DFT results

## Sn2PtSe6 [R-3]
vdW-DF3-opt2 results
volume: 24.3 Å³/atom

## BaPd5Ga2 [Immm], Cd substituting for Pd (9-fold site), 1 in 20
r²SCAN results
length of lattice vector a: 4.060 angstrom
b lattice parameter: 7.189 angstrom
unit-cell parameter c: 10.30 angstrom
average bond length at the dopant site (9 nearest neighbors): 2.860 angstrom
change in average atomic volume: 1.391 %

## S2SnTe2Zr [P3m1, no. 156], W at the Sn position (next to 6 Te), 1 in every 8 substituted
DFT-LDA results
remark: doubtful: it includes the strain energy of another functional's geometry
substitution energy E_sub: 0.72 eV

## Cd4ZnTe5 [Cm], neutral Cd vacancy (site 1 of 4), 30-atom cell
AM05 results
calculated width of the largest electronic gap close to E_F: 0.824 eV
calculated highest occupied to lowest unoccupied eigenvalue gap: 0.000 eV
experimental value: undoped Cd4ZnTe5 (alloy, F-43m): band gap = 1.57 eV (300 K, optical transmission cut-on)

## Ba3FeTa2O9 (barium iron tantalum oxide) [P-3m1, no. 164]
PBEsol+SOC results
net magnetic moment μ: 0.27 μB/atom

## CdZnSi2As4 [I-4]
HSE results
directionally averaged hole effective mass (harmonic mean): 0.220 m_0

## Ru-Rh compound Ru4Rh [P-3m1, no. 164], (10-10) slab, 9.3 Å slab
HSE results
WF: 4.77 eV

## SrAu4CuGa2 [R-3m], (10-10) surface, 6.3 Å film
PET-OMat-S (machine-learned potential) results
surface energy γ: 0.73 J/m^2